First-principles data

tetragonal Na$_2$SrUTe$_4$ (I-4m2) by r²SCAN+rVV10 → volume per atom 33.2 Å^3/atom
monoclinic Na$_2$ZnSn$_3$ (Cm) by r2SCAN meta-GGA → volume per atom 26.1 Å^3/atom
tetragonal Na$_2$NpTiO$_6$ (P4mm) by r2SCAN meta-GGA → volume per atom 13.2 Å^3/atom
monoclinic K$_4$AgAuP$_2$ (C2/m) by r²SCAN+rVV10 → volume per atom 27.2 Å^3/atom
rhombohedral Ca$_3$Ni$_8$Cu (R-3m) by r2SCAN meta-GGA → volume per atom 14.3 Å^3/atom
monoclinic C$_{14}$H$_{12}$N$_6$O$_6$Zn (P2$_1$/c) by r²SCAN+rVV10 → volume per atom 9.0 Å^3/atom
cubic La$_3$Al$_5$O$_{12}$ (Ia-3d) by r2SCAN meta-GGA → volume per atom 11.9 Å^3/atom
monoclinic Rb$_3$CaCe$_2$Se$_6$ (C2/m) by r²SCAN+rVV10 → volume per atom 31.7 Å^3/atom
tetragonal Ba$_2$Ca$_2$Bi$_2$O (I4/mmm) by r²SCAN+rVV10 → volume per atom 31.0 Å^3/atom
SrPd3Si2 (C2/m) by r2SCAN meta-GGA → volume per atom 18.2 Å^3/atom
monoclinic CoU$_2$S$_5$ (C2/c) by r2SCAN meta-GGA → volume per atom 19.7 Å^3/atom
trigonal Ti$_3$VIn$_2$C$_2$ (P3m1) by r2SCAN meta-GGA → volume per atom 14.6 Å^3/atom
Ti3Pd4Zn2 (C2/m) by r2SCAN meta-GGA → volume per atom 15.1 Å^3/atom
cubic Ba$_2$SrTeO$_6$ (Fm-3m) by r2SCAN meta-GGA → volume per atom 15.9 Å^3/atom
monoclinic Ba$_3$Rh$_4$In$_2$ (C2/m) by r2SCAN meta-GGA → volume per atom 26.1 Å^3/atom
TlH2F3 (C2/c) by r2SCAN meta-GGA → volume per atom 12.9 Å^3/atom
monoclinic Cs$_5$ReO$_6$ (C2/m) by r2SCAN meta-GGA → volume per atom 21.9 Å^3/atom
Zr (R-3m) by r2SCAN meta-GGA → volume per atom 23.6 Å^3/atom; vs experimental value: Zr (Im-3m): volume 23.72 Å³/atom (diffraction)
orthorhombic TaMo$_2$ (Cmcm) by r2SCAN meta-GGA → volume per atom 16.3 Å^3/atom
monoclinic Y$_2$ScIn$_3$Se$_6$ (C2/m) by r²SCAN+rVV10 → volume per atom 27.0 Å^3/atom
cubic Li$_{13}$In$_3$ (Fd-3m) by r2SCAN meta-GGA → volume per atom 18.3 Å^3/atom
monoclinic Cd$_2$ZnAsI$_3$ (Pm) by r²SCAN+rVV10 → volume per atom 35.3 Å^3/atom
tetragonal Ca$_2$MgO$_2$Br$_2$ (I4/mmm) by r²SCAN+rVV10 → volume per atom 18.3 Å^3/atom
tetragonal La$_4$Te$_7$ (P-42m) by r²SCAN+rVV10 → volume per atom 33.6 Å^3/atom